Computed values

ordered ZnS0.5Te0.5 (space group P63mc, no. 186) / PBEsol+D3(BJ) / calculated minimum direct band gap 0.342 eV
ordered GaTe0.25Se0.75 (space group P2/m, no. 10), (001) plane strained biaxially by +1.5% / PBE0@PBE / calculated minimum direct band gap 1.780 eV
Zr3SrCa2O9 (space group P4/mmm, no. 123) / PBE / calculated minimum direct band gap 3.638 eV
AlYN2 (space group Cm, no. 8), using the InAlN2 cell parameters / HSEsol / calculated minimum direct band gap 3.375 eV
NbTaO5 (space group P21/m, no. 11), sheared by +2.25% between the [001] and [010] axes / HSE06@PBE / calculated minimum direct band gap 4.659 eV
BiAlO3 (space group R32) / GLLB-SC / calculated minimum direct band gap 2.682 eV
KTaO3 (space group Pm-3m), +1.6% biaxial strain in the (001) plane / PBE0@PBE / calculated minimum direct band gap 5.110 eV [experimental value: unstrained KTaO3 (Pm-3m): smallest direct gap 4.35 eV (single crystal, spectroscopic ellipsometry)]
BiCuF4 (space group R-3m, no. 166) / HSE03 / calculated minimum direct band gap 2.483 eV
MoSeTe (space group P-6m2), -1% biaxial strain in the (0001) plane / PBE0@PBE / calculated minimum direct band gap 2.032 eV
ordered Mg0.5Zn0.5O (space group P3m1, no. 156), (0001) plane strained biaxially by +1% / GW (G0W0@PBE) / calculated minimum direct band gap 3.690 eV [experimental value: Mg0.5Zn0.5O (alloy, P63mc): band gap 4.5 eV (film)]
MgZnSe2 (space group P3m1), +1.6% biaxial strain in the (0001) plane / LDA (VWN) / calculated minimum direct band gap 1.318 eV
Lu2GaAlO6 (space group Cm) / HSE06@PBE / calculated minimum direct band gap 5.627 eV
ordered Ge0.25Si0.75O2 (space group C2, no. 5), (001) plane strained biaxially by +0.5% / HSE06@PBE / calculated minimum direct band gap 6.562 eV
ZnSnSb2 (space group I-42d) / r²SCAN / calculated minimum direct band gap 0.162 eV [experimental value: band gap 0.4 eV (chalcopyrite, 298 K)]
GaIn2AlN4 (space group Cm, no. 8), sheared by +1.5% between the [010] and [100] axes / PBE0@PBE / calculated minimum direct band gap 2.318 eV
Mg6Sb3As (space group R-3m), at 2 GPa / HSE06@PBE / calculated minimum direct band gap 0.833 eV